Q: What does HSE give for the (0001) surface of tin oxide (SnO$_2$) (space group P3$_2$21) (8.3 Å slab)?
A: The electron affinity is 5.22 eV.
Experimentally, SnO2 (P42/mnm) has an electron affinity of 4.8 eV.

Task: estimate the MACE-MPA-0 (machine-learned potential) result for MnNiTe2 (space group P-3m1).
Answer: volume 20.8 Å³/atom

Task: estimate the GGA-PBEsol result for a substitutional I impurity at the Se site (site 2 of 3) in a sheet of W$_2$Mo$_2$S$_5$Se$_3$ (16.7% I-doped) (remark: doubtful).
Answer: ionization energy 3.91 eV

Task: estimate the GGA-PBE result for B4N3P (space group Cm).
Answer: energy of formation -0.58 eV/atom

Task: estimate the GGA-PBE result for Sc$_3$CuS$_3$Te$_2$ (space group P-62m).
Answer: theoretical band gap 0.92 eV

Task: estimate the MACE-MPA-0 (machine-learned potential) result for hexagonal GaN.
Answer: shear modulus (Hill average) 102.0 GPa, Young's modulus (Hill average) 251.1 GPa, elastic constant C11 309.8 GPa, elastic constant C12 103.0 GPa, elastic constant C13 56.24 GPa and elastic constant C33 346.5 GPa
Experimentally, it has a shear modulus of 121 GPa (wurtzite, single crystal, indentation), a Young's modulus of 305 GPa (hexagonal, Voigt average of measured single-crystal stiffnesses), a C11 of 374 GPa (wurtzite), a C12 of 145 GPa (298 K), a C13 of 106 GPa (wurtzite, single crystal, bulk) and a C33 of 387 GPa (wurtzite, 300 K).

Q: What does GGA-PBE give for a neutral Zn monovacancy (site 1 of 3) in magnesium zinc oxide (MgZn$_3$O$_4$) (space group P3m1) (supercell size: 32 atoms) (remark: doubtful: the moment doesn't fit the electron count, so bands are partly filled on this k-mesh)?
A: The theoretical widest gap near the Fermi level is 1.273 eV and the theoretical gap between filled and empty levels is 0.000 eV.
Experiment gives Mg0.25Zn0.75O (alloy, wurtzite, P63mc) a band gap of 3.8 eV (film, 300 K, optical absorption).

Task: estimate the MACE-MPA-0 (machine-learned potential) result for thenardite-type Ag$_2$SO$_4$.
Answer: volume 14.6 Å³/atom
Measurements on it find a volume of 13.40 Å³/atom (diffraction).